As measured, MnNi2Ga (Fm-3m) has a formation enthalpy of -119.2 kJ/mol (298 K, direct reaction calorimetry). When MnNi2Ga (P4/mmm, #123) is calculated with hybrid DFT (HSE06) (remark: doubtful: it includes the strain energy of another functional's geometry), the formation energy is -0.37 eV/atom.

As measured, V3Si (Pm-3n) has a volume of 13.30 Å³/atom (diffraction). When A15 V3Si (Pm-3n) is calculated with DFT (r2SCAN), the volume is 12.8 Å³/atom.

When NbPt4Se8Te2 (P3m1) (+1.6% biaxial strain in the (0001) plane) is calculated with rVV10, the calculated band gap is 0.00 eV.

We ran hybrid DFT (HSE06) on Cs2TeAt6 (I4/m, #87) (constrained to the Rb2TeAt6 lattice) (remark: doubtful) and found that its hole mass (harmonic mean over directions) is 1.114 m_e.